Formula & Symmetry & System & Functional & Remark & Result & observed \\
\hline
ordered Zn0.5Hg0.5S0.5Te0.25Se0.25 & Pm, monoclinic & ε_biax = -1.5% in the (001) plane, all other strains zero & GGA-PBE & - & mean NN distance 2.447 angstrom; smallest first-neighbour distance of sulfur 2.325 angstrom; maximum first-shell S–neighbour separation r_max 2.593 angstrom & - \\
ordered Hf0.6Zr0.4S2 & P-3m1, trigonal & - & vdW-DF & doubtful: it includes the strain energy of another functional's geometry & formation energy per atom -1.88 eV per atom & - \\
L10 NiFe & - & +2% strain applied along the [001] axis & GGA-PBEsol & - & magnetization M 1.58 μB/atom & unstrained NiFe (alloy, Fm-3m): saturation moment per atom = 1.64 μB (magnetic induction) \\
Mg2LiGe & F-43m, cubic & - & PBE+D3 & doubtful & mean density of states in a window of roughly ±0.2 eV centred on E_F 0.393 states/eV per atom; average electron speed at the Fermi level 7.782 10⁵ m/s & - \\
ordered Ge0.875Si0.125 & P3m1, trigonal & -1.5% strain applied along the [11-20] axis & r²SCAN & - & strain energy E_s 2.324 meV per atom; uniaxial stress (tension positive) -2.282 GPa & - \\
TiVO4 & Pmn2_1, orthorhombic & - & r²SCAN & doubtful: it includes the strain energy of another functional's geometry & E − E(I-4m2) -24.23 meV per atom & - \\
YAlN2 & P3m1, trigonal & - & PET-OMat-S (machine-learned potential) & - & V/N 14.4 Å³/atom & - \\
InGaPAs & P3m1 & +2.25% uniaxial strain along [0001] & HSE06@PBE & - & computed minimum direct band gap 0.877 eV & - \\
ordered CoGe0.25Si0.75 & R3, rhombohedral & +0.75% equibiaxial strain in (0001) & r²SCAN & - & strain energy E_s 1.571 meV per atom; avg. in-plane stress (+ = tension) 3.103 GPa & - \\
β-FeB & Pnma & spins alternating (010) planes & r²SCAN & - & mean density of states in a window of roughly ±0.2 eV centred on E_F 0.408 states/eV per atom; largest local magnetic moment (spin contribution) 1.727 Bohr magnetons & FeB (Pnma): ordered moment = 1.1 μB (for Fe, 4 K, magnetisation) \\
CeHf3Si4 & Pm & -0.5% uniaxial strain along [100] & r²SCAN & - & maximum first-shell Ce–neighbour separation r_max 3.056 angstrom; mean ε_trans 0.129 % & - \\
CSi7 & Pm & -4.5% uniaxial strain along [100] & r²SCAN & - & mean density of states in a window of roughly ±0.2 eV centred on E_F 0.065 states/eV per atom; strain energy E_s 30.83 meV per atom; uniaxial stress (tension positive) -12.78 GPa & - \\
Cd2SeTe & R3m & - & GGA-PBEsol & - & computed minimum direct band gap 0.169 eV & - \\
SrCl2 & Pnnm, orthorhombic & lattice parameters set to CaCl2 values & HSE & - & computed band gap 6.89 eV & unstrained SrCl2 (Fm-3m): band gap = 7.5 eV \\
ordered LaGa0.5Al0.5O3 & P4/mmm, tetragonal & at 7.5 gigapascals & GGA-PBEsol & - & volume strain ε_V -3.375 % & - \\
CaSi & F-43m & - & GGA-PBE & - & formation energy per atom 0.79 eV per atom & CaSi (Cmcm): formation enthalpy = -0.5141 eV/atom (powder, 298 K, Knudsen effusion mass spectrometry and microbalance) \\
Ga4Al2N3As3 & P3m1, trigonal & ε_biax = -3% in the (0001) plane, all other strains zero & r²SCAN & - & mean density of states in a window of roughly ±0.4 eV centred on E_F 0.073 states/eV per atom; strain energy E_s 23.49 meV per atom; avg. in-plane stress (+ = tension) -8.075 GPa & - \\
ordered InP0.75As0.25 & Cm, monoclinic & - & HSE & - & computed minimum direct band gap 0.903 eV & - \\
Ba2NbPbO6 & P4/mmm, tetragonal & - & vdW-DF-C09 & - & mean density of states in a window of roughly ±0.2 eV centred on E_F 0.086 states/eV per atom & - \\
KBaI2Br & P4/mmm, tetragonal & - & AM05 & - & bulk elastic modulus 14 GPa & - \\
TiNi4Al & F-43m & -1.6% biaxial strain in the (001) plane & GGA-PBEsol & - & V/N 11.7 Å³/atom & - \\
CuGaBr4 & C2/m & -0.5% uniaxial strain along [010] & PBE+D3(BJ) & - & V/N 24.6 Å³/atom & - \\
NaSnSb & P4/nmm & - & GGA-PBE & doubtful & mean density of states in a window of roughly ±0.2 eV centred on E_F 0.375 states/eV per atom & - \\
Pt4GeV & P-6m2, hexagonal & - & r²SCAN & - & magnetization M 0.31 μB/atom & - \\
HfTi2N3 & C2/m, monoclinic & ordered variant in Immm & GGA-PBE & - & mean density of states in a window of roughly ±0.4 eV centred on E_F 0.417 states/eV per atom & - \\
cubic Si3N4 & - & - & LDA & doubtful: it includes the strain energy of another functional's geometry & formation energy per atom -1.34 eV per atom & formation enthalpy = -776 kJ/mol (powder, oxide melt drop solution calorimetry) \\
high quartz (SiO2) & - & at 6 gigapascals & GGA-PBEsol & - & computed minimum direct band gap 5.846 eV & SiO2 (P42/mnm) at ambient pressure: optical gap = 8.75 eV (single crystal, 290 K, optical absorption threshold) \\
PtAuCu2Zn4 & Pmmm, orthorhombic & - & PET-OMat-S (machine-learned potential) & - & formation energy per atom -0.24 eV per atom & - \\
Sr2RuZrO6 & I4/m, tetragonal & - & MACE-MPA-0 (machine-learned potential) & - & V/N 13.5 Å³/atom & - \\
TaZrC2 & R-3m, rhombohedral & lattice parameters set to TaNbC2 values & GGA-PBEsol & - & Θ_D (elastic) 687.2 K & - \\
VTaC2 & P4/mmm, tetragonal & - & PET-OMat-S (machine-learned potential) & - & elastic stiffness constant C44 157.7 GPa & - \\
Al2Pb & Fm-3m, cubic & - & PET-OMat-S (machine-learned potential) & without LO-TO splitting & maximum zone-center phonon frequency (no LO-TO splitting) 160 1/cm & - \\